Computed values

compound & symmetry & experiment & functional & mean atomic volume [Å^3/atom] \\
\hline
rhombohedral antimony(III) telluride & R-3m & volume = 31.24 Å³/atom (diffraction) & r²SCAN+D4 & 33 \\
Ag2SeO4 & Fddd & volume = 14.60 Å³/atom (diffraction) & DFT-PBEsol & 15 \\
rhombohedral BiI3 & R-3 & volume = 42.23 Å³/atom (diffraction) & DFT (LDA) & 40 \\
zinc-blende SnGe & - & - & PET-OMAD-S (machine-learned potential) & 29 \\
Sn2Si6Ge3C5 & Imm2 & - & MACE-MPA-0 (machine-learned potential) & 16 \\
ScAlTaNbO8 & P2 & - & MACE-MPA-0 (machine-learned potential) & 11 \\
cubic zinc selenide & - & volume = 22.76 Å³/atom (diffraction) & DFT-PBE & 24 \\
Sc3InN4 & I4/mmm & - & DFT-PBEsol & 12 \\